DFT results

r²SCAN+rVV10 predicts that the hafnium chloride Hf3Cl10 in C2/m has a volume of 30.1 Å³ per atom.

r2SCAN gives the scandium hydride Sc2H3 in Pm-3m a volume of 10.7 Å³ per atom.

r2SCAN gives BeP in C2/m a volume of 14.9 Å³ per atom.

r2SCAN gives RbHClF in Cm a volume of 25.1 Å³ per atom.

r2SCAN gives Mg2Pd5Pb in P4/mmm a volume of 16.3 Å³ per atom.

r²SCAN+rVV10 predicts that GaTh2N2 in P4/nmm has a volume of 18.0 Å³ per atom.

r2SCAN gives Ti2W intermetallic in P-3m1 a volume of 16.3 Å³ per atom.

r²SCAN+D4 gives the lithium niobium selenide LiNb2Se4 in P-3m1 a volume of 19.8 Å³ per atom.

r2SCAN gives SrMgCd2 intermetallic in Fm-3m a volume of 26.5 Å³ per atom.

vdW-DF-cx gives AlGeSe in R-3m a volume of 24.2 Å³ per atom.

Measurements on NaSbS2 (P-1) find a volume of 23.95 Å³/atom (diffraction). r²SCAN+rVV10 gives monoclinic NaSbS2 in C2/c a volume of 23.6 Å³ per atom.

r2SCAN predicts that Os2Al2Si in I4/mmm has a volume of 13.3 Å³ per atom.

PBEsol predicts that RuOsAu3Al3 in P4mm has a volume of 14.8 Å³ per atom.

r2SCAN gives LiIr2Zn in Fm-3m a volume of 12.8 Å³ per atom.

r²SCAN+rVV10 predicts that the titanium gallium nitride Ti2GaN in P63/mmc has a volume of 12.8 Å³ per atom.

r2SCAN gives the rubidium barium tantalum oxide Rb2BaTa2O7 in I4/mmm a volume of 15.4 Å³ per atom.